At the DFT (r2SCAN) level, Gd3GeO5N (Cmc21) shows a total magnetic moment per atom of 0.00 μB per atom.

According to hybrid DFT (HSE06), Zn11Ni9Al2O22(OH)2 (C2/m) (remark: the magnetic order is undecided) has a total magnetic moment per atom of 0.12 μB per atom.

At the DFT (r2SCAN) level, silver pyrovanadate (C2) shows a total magnetic moment per atom of 0.00 μB per atom.

According to DFT (r2SCAN), FrMgSb (P63/mmc) has a total magnetic moment per atom of 0.00 μB per atom.

According to r2SCAN+D4, Bi20Se3 (P-3m1) has a total magnetic moment per atom of 0.00 μB per atom.

According to DFT (r2SCAN), GaAlSeS (R3m) has a total magnetic moment per atom of 0.00 μB per atom.

According to DFT (r2SCAN), BaSr2Cu2Sc2O5Te2 (I4/mmm) has a total magnetic moment per atom of 0.00 μB per atom.

According to r2SCAN+U, TiV19O20 (P-1) has a total magnetic moment per atom of 0.00 μB per atom.

According to DFT (r2SCAN), Zr3GeO8 (I-42m) has a total magnetic moment per atom of 0.00 μB per atom.

At the DFT (r2SCAN) level, RuSi64 (P-43m) shows a total magnetic moment per atom of 0.00 μB per atom.

According to DFT (r2SCAN), melilite-type Ba2ZnGe2OS6 has a total magnetic moment per atom of 0.00 μB per atom.

According to r2SCAN+rVV10, Li3SbTe4 (I-42m) has a total magnetic moment per atom of 0.00 μB per atom.

At the r2SCAN+rVV10 level, ordered K1.5Na0.5HfTe3 (C2/m) shows a total magnetic moment per atom of 0.00 μB per atom.

According to r2SCAN+rVV10, B1 cadmium(II) selenide has a total magnetic moment per atom of 0.00 μB per atom.

According to r2SCAN+rVV10, Cs3HgCl5 (I4/mcm) has a total magnetic moment per atom of 0.00 μB per atom.

According to DFT (r2SCAN), Co3BeAl2 (P-3m1) has a total magnetic moment per atom of 0.00 μB per atom.

At the DFT (r2SCAN) level, Rb3As2Cl9 (P63/mmc) shows a total magnetic moment per atom of 0.00 μB per atom.

At the r2SCAN+D4 level, BiCdO2Br (Amm2) shows a total magnetic moment per atom of 0.00 μB per atom.

According to DFT (r2SCAN), dilithium oxide (P4/nmm) has a total magnetic moment per atom of 0.00 μB per atom.

At the DFT (r2SCAN) level, NaLi6MgV8B18F2 (P3m1) shows a total magnetic moment per atom of 0.00 μB per atom.

Experimentally, Fe3Sn (P63/mmc) has a saturation moment per atom of 1.7 μB (single crystal, 2 K, SQUID magnetometry). According to DFT (r2SCAN), D019 Fe3Sn (P63/mmc) has a total magnetic moment per atom of 2.00 μB per atom.

According to r2SCAN+rVV10, Ag2HgGeTe4 (I-42m) has a total magnetic moment per atom of 0.00 μB per atom.

At the r2SCAN+rVV10 level, Cs4Rb2C32Te9 (Pmm2) shows a total magnetic moment per atom of 0.00 μB per atom.

At the r2SCAN+rVV10 level, W2MoTe6 (Cm) shows a total magnetic moment per atom of 0.00 μB per atom.